DFT results

Pb<sub>2</sub>ZnSSe<sub>2</sub> [I-4m2, tetragonal]
functional: GGA-PBE
electron band mass: 0.54 m₀

WNiSi<sub>2</sub> [P4/mmm, tetragonal]
functional: GGA-PBEsol
calculated density: 9.855 g/cm^3
mean nearest-neighbor separation: 2.543 Å
a: 4.013 Å
lattice constant c: 3.125 Å
mean distance between the tungsten site and the 12 closest atoms: 2.641 Å

3R-molybdenum ditelluride [R3m, rhombohedral]
functional: DFT-LDA
mean atomic volume: 24.9 Å3/atom
observed: MoTe2 (P63/mmc): volume = 24.96 Å³/atom (diffraction)

ordered Sn<sub>0.4</sub>Si<sub>0.6</sub>O<sub>2</sub> [C2, monoclinic]
functional: GGA-PBE
remark: doubtful: it relaxed to a cell whose proportions differ from the given one's by over 8%
mean atomic volume: 26.6 Å3/atom

CdZn<sub>2</sub>O<sub>3</sub> [P3m1, trigonal]
functional: MACE-MPA-0 (machine-learned potential)
formation energy from the elements: -1.39 eV/atom

CeMo<sub>2</sub>CSi<sub>2</sub> [P4/mmm, tetragonal], (110) biaxial strain, ε = +1.5%
functional: PW91
remark: doubtful
N(E) within ~0.2 eV of E<sub>F</sub>: 0.807 states/eV per atom

ordered W<sub>0.5</sub>Mo<sub>0.5</sub>Al<sub>5</sub> [P312, trigonal], shear strain of +6.75% between the [11-20] and [1-100] directions
functional: PET-OMat-S (machine-learned potential)
strain energy: 19.24 meV atom⁻¹
shear stress: 5.393 GPa

NiCdO4 [Imma], at 6 GPa
functional: DFT-LDA
mean atomic volume: 12.2 Å3/atom

HfZr<sub>2</sub>TiN<sub>4</sub> [Pmm2, orthorhombic]
functional: HSE06 hybrid DFT
computed band gap E<sub>g</sub>: 0.00 eV

ordered AlP<sub>0.25</sub>As<sub>0.75</sub> [Cm, monoclinic], (001) biaxial strain, ε = -1.5%
functional: GGA-PBEsol
longest As bond length in the first coordination shell: 2.450 Å
strain component in the direction normal to (001): 1.248 %

WC-type tantalum carbide
functional: DFT-LDA
formation energy from the elements: -0.25 eV/atom
observed: TaC (Fm-3m): formation enthalpy = -146.5 kJ/mol (298 K)

Ni2GeSi [Pmm2], +2.4% uniaxial strain along [001]
functional: GGA-PBEsol
a: 3.165 Å
b: 3.164 Å
lattice constant c: 4.868 Å
calculated density: 7.430 g/cm^3
mean nearest-neighbor separation: 2.378 Å
shortest Ni–neighbor distance in the first coordination shell: 2.356 Å

NbW [R-3m, rhombohedral]
functional: r2SCAN meta-GGA
mean atomic volume: 17.3 Å3/atom

AuFeV<sub>2</sub>O<sub>8</sub> [P2<sub>1</sub>/m, monoclinic]
functional: PBE+U
formation energy from the elements: -1.67 eV/atom

Zr<sub>2</sub>TiVSi<sub>4</sub> [Pmm2, orthorhombic], pressure: 3 GPa
functional: AM05
N(E) within ~0.2 eV of E<sub>F</sub>: 0.506 states/eV per atom

ordered W<sub>0.5</sub>Mo<sub>0.5</sub>Te<sub>2</sub>, 2D slab
functional: GGA-PBEsol
electron affinity χ: 3.80 eV

KScBr<sub>4</sub> [Cmmm, orthorhombic], shear strain of +1.5% between the [001] and [100] directions
functional: GGA-PBE
harmonic mean of the directional hole effective masses: 2.691 m₀
strain energy: 0.406 meV atom⁻¹
shear stress: 0.235 GPa

Ag<sub>2</sub>Se (silver selenide) [Pn-3m, cubic], pressure: 1.5 GPa
functional: DFT-LDA
mean atomic volume: 27.3 Å3/atom
observed: Ag2Se (P212121) at ambient pressure: volume = 19.86 Å³/atom (290 K, diffraction)

CdCl<sub>2</sub> (cadmium chloride) [R-3m, rhombohedral], (0001) biaxial strain, ε = +2%
functional: r2SCAN+D3(BJ)-ATM
mean atomic volume: 25.5 Å3/atom
observed: unstrained CdCl2 (R-3m): volume = 24.94 Å³/atom (diffraction)

AlTaS2Se2, sheet
functional: GGA-PBE
N(E) within ~0.2 eV of E<sub>F</sub>: 0.181 states/eV per atom

Ba<sub>5</sub>Mn<sub>2</sub>SbO<sub>10</sub> [I4/mmm, tetragonal]
functional: PBE+U
net magnetic moment μ: 0.40 μB per atom

Cd<sub>3</sub>MnS<sub>4</sub> [Amm2, orthorhombic]
functional: GGA-PBE
harmonic mean of the directional hole effective masses: 0.301 m₀
maximum site-projected spin moment: 4.289 μ_B

ordered PbS<sub>0.2</sub>Te<sub>0.8</sub> [I4/mmm, tetragonal]
functional: GGA-PBEsol
a: 4.495 Å
lattice constant c: 31.66 Å
calculated density: 8.194 g/cm^3
mean nearest-neighbor separation: 3.101 Å
shortest Te–neighbor distance in the first coordination shell: 3.161 Å
longest Te bond length in the first coordination shell: 3.302 Å

WS<sub>2</sub> (tungsten disulfide), 2D slab, -0.5% equibiaxial in-plane strain
functional: PET-MAD-S 1.6+D3(BJ) (machine-learned potential)
strain energy: 0.917 meV atom⁻¹
avg. in-plane σ<sub>2D</sub> (tension > 0): -1.009 N/m

matlockite PbFCl, pressure: 2 GPa
functional: HSE06@PBE
computed smallest direct gap: 4.521 eV
observed: PbFCl (P4/nmm) at ambient pressure: optical gap = 4.59 eV (single crystal, transmission edge)

Zr<sub>2</sub>Ti<sub>2</sub>CrN<sub>5</sub> [Immm, orthorhombic]
functional: GGA-PBEsol
net magnetic moment μ: 0.26 μB per atom

TiVO<sub>4</sub> [P2<sub>1</sub>/c, monoclinic], -1.6% [100] uniaxial strain
functional: DFT-LDA
net magnetic moment μ: 0.16 μB per atom

ordered Mg<sub>0.5</sub>Zn<sub>0.5</sub>O [R-3m, rhombohedral], +1.5% biaxial strain parallel to (0001), zero out-of-plane strain
functional: GGA-PBE
strain energy: 4.530 meV atom⁻¹
average in-plane stress (σ<sub>xx</sub> + σ<sub>yy</sub>)/2 (tensile > 0): 5.421 GPa

YCo<sub>2</sub>Ge<sub>2</sub> [I4/mmm, tetragonal]
functional: GGA-PBE
mean atomic volume: 15.9 Å3/atom

InGa<sub>2</sub>N<sub>3</sub> [Imm2, orthorhombic]
functional: HSE03
computed band gap E<sub>g</sub>: 1.45 eV

MoW<sub>2</sub>N<sub>3</sub> [I4/mmm, tetragonal]
functional: r2SCAN meta-GGA
a: 2.897 Å
lattice constant c: 14.69 Å
calculated density: 13.62 g/cm^3
mean nearest-neighbor separation: 2.122 Å
shortest W–neighbor distance in the first coordination shell: 2.159 Å
longest W bond length in the first coordination shell: 2.242 Å

MnP-type chromium phosphide
functional: SevenNet-0 (machine-learned potential)
mean atomic volume: 12.2 Å3/atom
observed: volume = 12.47 Å³/atom (diffraction)